Computed values

Calculations on defect chalcopyrite ZnAl₂Se₄ with r2SCAN yield a V/N of 24 Å3/atom. When it is measured, the volume is 23.58 Å³/atom (diffraction).
With r2SCAN, we obtain for U₂Co₃Al (R3̄m) a V/N of 15 Å3/atom.
With r2SCAN, we obtain for Cu3Ni2Al3S8 (P1) a V/N of 18 Å3/atom.
With PBEsol, we obtain for Ni₅Pd₃₀B₄ (I4/m) a V/N of 13 Å3/atom.
With r2SCAN+rVV10, we obtain for Ag₂ScCl₇ (P1̄) a V/N of 25 Å3/atom.
With r2SCAN, we obtain for TbInSiO₅ (P2₁2₁2₁) a V/N of 13 Å3/atom.
Calculations on CrZn (Fd-3m) with r2SCAN yield a V/N of 14 Å3/atom.
Calculations on AgScMoO₅ (P2₁2₁2₁) with r2SCAN yield a V/N of 14 Å3/atom.
Calculations on ScTi₃Pd₁₂ (Im3̄m) with r2SCAN yield a V/N of 15 Å3/atom.
With r2SCAN+rVV10, we obtain for MoCoPd₃P₅ (P2₁) a V/N of 15 Å3/atom.
With r2SCAN, we obtain for HoMnFeGaC (C2/m) a V/N of 15 Å3/atom.
Calculations on RuNb₂O₅ (P1̄) with r2SCAN yield a V/N of 14 Å3/atom.
Calculations on TaNb₂Se₅ (P6₃/mmc) with r2SCAN+rVV10 yield a V/N of 21 Å3/atom.
Calculations on ScCrTe2 (P-3m1) with r2SCAN yield a V/N of 25 Å3/atom.
Calculations on Au2ZrOSe4 (P1) with r2SCAN+rVV10 yield a V/N of 23 Å3/atom.
With r2SCAN, we obtain for BaSnRuO5 (R-3m) a V/N of 13 Å3/atom.
With r2SCAN, we obtain for YV₅Co₃ (R3̄m) a V/N of 15 Å3/atom.
With r2SCAN, we obtain for Nb₃N₄ (Pbcn) a V/N of 12 Å3/atom.
With r2SCAN, we obtain for Mg₅B₄ (P6/mmm) a V/N of 14 Å3/atom.
Calculations on β-PtO2 (Pnnm) with r2SCAN yield a V/N of 11 Å3/atom.
Calculations on NbWCo₂ (Fm3̄m) with r2SCAN yield a V/N of 14 Å3/atom.
With optB86b-vdW, we obtain for Cu₂GeSb₂S₆ (Cc) (spin polarization neglected) a V/N of 24 Å3/atom.
With r2SCAN+U, we obtain for CuCd₃O₄ (C2/m) a V/N of 12 Å3/atom.
Calculations on ErCrCoSi₂ (P4/mmm) with r2SCAN yield a V/N of 15 Å3/atom.
Calculations on LaYSc₂O₆ (P4₂mc) with r2SCAN yield a V/N of 13 Å3/atom.
Calculations on Cr₂Si (Cmcm) with r2SCAN yield a V/N of 13 Å3/atom.
Calculations on TiMoAl₂ (P2₁/m) with r2SCAN yield a V/N of 15 Å3/atom.
With r2SCAN, we obtain for SrLaFeTiSiN3 (P4/nmm) a V/N of 15 Å3/atom.
With r2SCAN+rVV10, we obtain for BiInWSe₅ (P1) a V/N of 25 Å3/atom.
With r2SCAN, we obtain for Zn₃O₂ (P4₂/mcm) a V/N of 20 Å3/atom.
With r2SCAN+rVV10, we obtain for InAlBi₂ (R3̄m) a V/N of 35 Å3/atom.
Calculations on Ba2NiAlN3 (Cmcm) with r2SCAN yield a V/N of 18 Å3/atom.